DFT results

formula  symmetry  case  method  remark  result  measured
Al1 In4 N5  R3m, no. 160  -  DFT-PBEsol  -  calculated band gap 0.00 eV  -
BeZn2CdS4  P-42m  -  DFT-PBEsol  -  electron effective mass 0.21 mₑ  -
GaAl2As3  C2221  -  DFT-PBEsol  -  bulk modulus B0 71 GPa  -
Al1 C1 O1 Sc1  R-3m, no. 166  -  hybrid DFT (HSE06)  -  calculated direct band gap 2.448 eV  -
Ga2 Hf3 Ru4 Sc3  I4/mmm, no. 139  -  hybrid DFT (HSE06)  -  calculated band gap 0.00 eV  -
Mn1 Pb4  Im-3m, no. 229  -  DFT (LDA)  -  magnetization M 0.71 μ_B/atom  -
Ag1 I2 Tl1  I4/mcm, no. 140  -  DD-r²SCANH  -  calculated band gap 2.77 eV  -
NaLiTe  F-43m  -  SevenNet-0 (machine-learned potential)  -  average volume per atom 27.9 Å3/atom  NaLiTe (Pnma): volume 25.07 Å³/atom (diffraction)
Ba1 Li4 N2  I4_1/amd, no. 141  -  DFT-PBEsol  -  lowest Γ-point phonon frequency excluding acoustic modes (imaginary reported as negative) 51.39 cm^-1  -
Ge7 S5 Se1 Te1  R3m, no. 160  -  hybrid DFT (HSE06)  -  calculated direct band gap 0.887 eV; hole effective mass (harmonic mean over directions) 0.529 mₑ  -
Ir1 Ti1  Pnma, no. 62  -  DFT-PBEsol  without LO-TO splitting  highest phonon wavenumber at q = 0 (without LO–TO splitting) 321 cm^-1  -
Ga1 Mo1 Ta2  P4/mmm, no. 123  -  DFT (r2SCAN)  -  ρλ product along [001] 13.57 10⁻¹⁶ Ω m²  -
InGaPAs  Pm  -  MS0  -  calculated direct band gap 0.659 eV  -
Nb1 Ni2 Ta1  P4/mmm, no. 123  constrained to the TaNbRu2 lattice  rSCAN  -  near-Fermi-level density of states (DOS, window half-width ≈ 0.2 eV) 1.337 states/eV per atom; average vF 2.540 10⁵ m/s  -
Sn1 V1 Zr1  P4/nmm, no. 129  -  PET-OMAD-S (machine-learned potential)  -  average volume per atom 19.0 Å3/atom  -
Al1 Cs1 H4  F-43m, no. 216  -  DFT (r2SCAN)  -  lowest Γ-point phonon frequency excluding acoustic modes (imaginary reported as negative) -30.01 cm^-1; one-third of the trace of the high-frequency dielectric tensor 2.370; n∞ (orientational average) 1.540; birefringence (ne − no) 0.000  -